Computed values

Task: estimate the B3LYP result for RhSi [P21/c].
Answer: volume 13.8 Å³ per atom
As measured, it has a volume of 13.04 Å³/atom (diffraction).

Q: What does BEEF-vdW give for K2Si2O5 [Cc]?
A: The volume is 16.0 Å³ per atom.
When it is measured, the volume is 15.15 Å³/atom (150 K, diffraction).

Task: estimate the r2SCAN0 result for Sr(N3)2 (strontium azide) [Fddd].
Answer: volume 14.8 Å³ per atom

Task: estimate the LDA result for Gd2CuO4 [I4/mmm].
Answer: volume 12.1 Å³ per atom
Experiment gives it a volume of 12.85 Å³/atom (diffraction).

Task: estimate the PBE result for monazite europium(III) phosphate.
Answer: volume 12.4 Å³ per atom
Experiment gives EuPO4 (P21/c) a volume of 11.73 Å³/atom (diffraction).

Task: estimate the optB88-vdW result for haydeeite (Cu3Mg(OH)6Cl2).
Answer: volume 10.9 Å³ per atom
As measured, it has a volume of 10.88 Å³/atom (293 K, diffraction).

Q: What does rev-vdW-DF2 give for EuCd2P2 [P-3m1]?
A: The volume is 22.7 Å³ per atom.

Q: What does PBEsol give for Zr3Al [Pm-3m]?
A: The volume is 20.3 Å³ per atom.
In the lab, it shows a volume of 21.18 Å³/atom (diffraction).

Task: estimate the optB86b-vdW result for PrPt [Pnma].
Answer: volume 24.2 Å³ per atom

Q: What does r2SCAN+D3 give for vanadium aluminum carbide MAX phase [P63/mmc]?
A: The volume is 11.6 Å³ per atom.

Q: What does vdW-DF3-opt2 give for rock salt calcium sulphide [Fm-3m]?
A: The volume is 22.5 Å³ per atom.
Measurements on it find a volume of 23.03 Å³/atom (diffraction).

Q: What does vdW-DF3-opt2 give for γ′-trinickel aluminide?
A: The volume is 11.1 Å³ per atom.

Q: What does BEEF-vdW give for Ca2MgSi2O7 [P-421m]?
A: The volume is 13.2 Å³ per atom.
Measurements on Ca2MgSi2O7 (P-421m) find a volume of 12.93 Å³/atom (diffraction).

Q: What does revPBE+D3 give for Ba2YGaTe5 [Cmc21]?
A: The volume is 34.0 Å³ per atom.
As measured, Ba2YGaTe5 (Cmc21) has a volume of 34.73 Å³/atom (153 K, diffraction).

Task: estimate the vdW-DF2 result for RbSb [P212121].
Answer: volume 46.4 Å³ per atom
In the lab, RbSb (P212121) shows a volume of 42.17 Å³/atom (diffraction).

Task: estimate the r2SCAN0 result for Na2O (disodium oxide) [Fm-3m].
Answer: volume 13.5 Å³ per atom
Measurements on it find a volume of 14.25 Å³/atom (diffraction).

Task: estimate the revPBE+D3 result for Zn2In2S5 [R3m].
Answer: volume 21.5 Å³ per atom
In the lab, it shows a volume of 22.00 Å³/atom (diffraction).

Q: What does r2SCAN+rVV10 give for SrCu2O2 [I41/amd]?
A: The volume is 14.3 Å³ per atom.

Task: estimate the rev-vdW-DF2 result for Ir (iridium).
Answer: volume 14.3 Å³ per atom
Experiment gives it a volume of 14.15 Å³/atom (diffraction).

Task: estimate the r2SCAN+rVV10 result for Rb3Ti3O(PO4)3(P2O7) [Pca21].
Answer: volume 13.7 Å³ per atom

Q: What does r2SCAN+D4 give for MnSn2 (manganese distannide) [I4/mcm]?
A: The volume is 20.7 Å³ per atom.
In the lab, it shows a volume of 19.94 Å³/atom (157 K, diffraction).

Task: estimate the vdW-DF2 result for trirutile-type nickel tantalate.
Answer: volume 12.2 Å³ per atom
In experiments on NiTa2O6 (P42/mnm), the volume is 11.33 Å³/atom (diffraction).

Q: What does vdW-DF2 give for scheelite-type lead(II) tungstate?
A: The volume is 16.4 Å³ per atom.
In the lab, it shows a volume of 14.87 Å³/atom (1 K, diffraction).

Task: estimate the B3LYP result for NaB15 [Imma].
Answer: volume 7.9 Å³ per atom
Experiment gives it a volume of 7.92 Å³/atom (diffraction).

Task: estimate the MS2 result for monoclinic diboron trisulfide.
Answer: volume 22.2 Å³ per atom
When it is measured, the volume is 20.04 Å³/atom (diffraction).

Q: What does r2SCAN give for P2Se5 (phosphorus pentaselenide) [P21/c]?
A: The volume is 29.1 Å³ per atom.
In the lab, it shows a volume of 26.97 Å³/atom (295 K, diffraction).

Task: estimate the vdW-DF-cx result for Ti2AlC MAX phase [P63/mmc].
Answer: volume 13.7 Å³ per atom

Q: What does MS2 give for NaAsSe2 [Pbca]?
A: The volume is 26.5 Å³ per atom.
Experiment gives NaAsSe2 (Pbca) a volume of 26.13 Å³/atom (diffraction).

Q: What does r2SCAN+D4 give for Li2EuGeS4 [I-42m]?
A: The volume is 20.3 Å³ per atom.

Task: estimate the BEEF-vdW result for SiP2O7 [Pa-3].
Answer: volume 11.5 Å³ per atom
Experimentally, SiP2O7 (P21/c) has a volume of 10.88 Å³/atom (diffraction).

Task: estimate the revTPSS result for alpha-quartz germanium oxide.
Answer: volume 14.1 Å³ per atom
As measured, GeO2 (P3121) has a volume of 13.54 Å³/atom (298 K, diffraction).

Q: What does revPBE give for BiMg2VO6 [Pnma]?
A: The volume is 14.2 Å³ per atom.